Computed values

1. BaSrTi2O6 (space group R3m), +2% biaxial strain in the (0001) plane: rigid-ion Morse (force field) (remark: doubtful) volume 12.8 Å³/atom
2. Sn$_2$PbSi$_5$ (space group Cm, No. 8): GFN1-xTB (tight binding) volume 25.8 Å³/atom
3. hexagonal-diamond germanium: r2SCAN volume 22.8 Å³/atom [experiment: Ge (Fd-3m): volume 22.64 Å³/atom (298 K, diffraction)]
4. WRu$_3$O$_8$ (space group Pmmm, No. 47), +1% (001) biaxial strain: PBEsol volume 10.7 Å³/atom
5. TaNbN (space group P3m1): PBE volume 13.7 Å³/atom
6. TiSi$_2$O$_6$ (space group C222, No. 21), -0.75% (001) biaxial strain: PBEsol volume 15.7 Å³/atom
7. CdHgSeTe (space group P3m1, No. 156), uniaxial strain ∥ [0001]: -1%: PBE+D3(BJ) volume 32.1 Å³/atom
8. ZrTi$_2$Nb$_2$N$_5$ (space group R3m, No. 160), uniaxial strain ∥ [0001]: -2.4%: PET-MAD-S 1.6 (machine-learned potential) volume 10.5 Å³/atom
9. Cu$_2$Sc$_2$S$_3$Se (space group C2, No. 5), at a pressure of 1.5 GPa: PET-MAD-S 1.6 (machine-learned potential) volume 21.2 Å³/atom
10. CrPCl (space group P-6m2), at 6 GPa: LDA volume 15.8 Å³/atom
11. NaLi$_3$Ta$_2$Nb$_2$O$_{12}$ (space group Cm, No. 8), +3% (001) biaxial strain: CHGNet 0.3.0+D3(BJ) (machine-learned potential) volume 15.4 Å³/atom
12. MnS (space group R-3m), -0.8% uniaxial strain along [0001]: PBE volume 16.8 Å³/atom [experiment: unstrained MnS (F-43m): volume 21.95 Å³/atom (diffraction)]
13. K$_2$TaNbS$_6$ (space group Pmm2, No. 25): MACE-MPA-0 (machine-learned potential) volume 25.3 Å³/atom
14. Ga$_3$Al$_3$N$_5$As (space group Cm, No. 8), -2% (010) biaxial strain: PBE volume 12.5 Å³/atom
15. Ba$_2$LaFe$_3$O$_7$ (space group Fmmm, No. 69): PBE+U volume 14.9 Å³/atom
16. yttrium monoaluminate (YAlO$_3$) (space group R$\bar{3}$c, No. 167): PBE volume 10.3 Å³/atom [experiment: YAlO3 (P63/mmc): volume 12.34 Å³/atom (diffraction)]
17. TaO2F (space group P42/mmc): PET-OMat-S (machine-learned potential) volume 15.4 Å³/atom
18. lutetium orthotantalate (LuTaO$_4$) (space group P2/c, No. 13): r2SCAN volume 11.9 Å³/atom [experiment: volume 11.92 Å³/atom (diffraction)]
19. Zn$_3$Bi$_2$ (space group Pn$\bar{3}$m, No. 224), at a pressure of 3 GPa: PBEsol volume 25.2 Å³/atom
20. GaAlNSb (space group Pmm2, No. 25): PBE+D3(BJ) volume 18.4 Å³/atom
21. Zn$_4$GeSiO$_8$ (space group I$\bar{4}$, No. 82): rigid-ion Morse (force field) volume 11.7 Å³/atom
22. GeSi$_3$O$_8$ (space group C2, No. 5), -0.8% (001) biaxial strain: LDA volume 13.5 Å³/atom
23. BaTb$_2$Co$_2$O$_7$ (space group C2/m, No. 12): PBE+U volume 12.4 Å³/atom
24. SnSiO$_4$ (space group C222$_1$, No. 20): PBE volume 17.5 Å³/atom